DFT results

With r2SCAN+U, we obtain for Ni2InAlO5 (C2/m, no. 12) an atomic volume of 10.4 A^3/atom.
Calculations on LaInTe2 (I41/amd) with rev-vdW-DF2 yield an atomic volume of 35.7 A^3/atom.
Calculations on TaSiN3 (C2/c, no. 15) with r2SCAN meta-GGA yield an atomic volume of 10.7 A^3/atom.
Calculations on Cu2ZnSnO4 (Pbcn) with r2SCAN+rVV10 yield an atomic volume of 12.2 A^3/atom.
Experiment gives Nb2O5 (C2/m) a volume of 14.64 Å³/atom (diffraction). With r2SCAN meta-GGA, we obtain for R-Nb2O5 (spin-restricted) an atomic volume of 14.0 A^3/atom.
Calculations on BiFe2SbO6 (Cmc2_1, no. 36) with r2SCAN meta-GGA yield an atomic volume of 13.5 A^3/atom.
Calculations on TaBe2C2 (P-3m1, no. 164) with r2SCAN meta-GGA yield an atomic volume of 8.6 A^3/atom.
Calculations on LiGaSn2P4 (I-4, no. 82) with HSE06 hybrid DFT yield an atomic volume of 22.8 A^3/atom.
With r2SCAN+rVV10, we obtain for InSi2Sb (Pc, no. 7) an atomic volume of 27.5 A^3/atom.
When CO2 (Pa-3) is measured, the volume is 14.82 Å³/atom (150 K, diffraction). With optB86b-vdW, we obtain for CO2 phase III an atomic volume of 14.6 A^3/atom.
Calculations on Ir2SiO6 (P21) with r2SCAN meta-GGA yield an atomic volume of 9.8 A^3/atom.
Calculations on Pt3C (C2/m) (no spin) with r2SCAN meta-GGA yield an atomic volume of 14.2 A^3/atom.
With r2SCAN+rVV10, we obtain for TeS7 (P21/c) an atomic volume of 26.9 A^3/atom.
With r2SCAN meta-GGA, we obtain for B3O3N (R32, no. 155) an atomic volume of 9.5 A^3/atom.
Calculations on TiW5 (P4/mmm, no. 123) (spin-restricted) with r2SCAN meta-GGA yield an atomic volume of 15.9 A^3/atom.
Calculations on TiVSb (P-3m1, no. 164) with r2SCAN meta-GGA yield an atomic volume of 17.6 A^3/atom.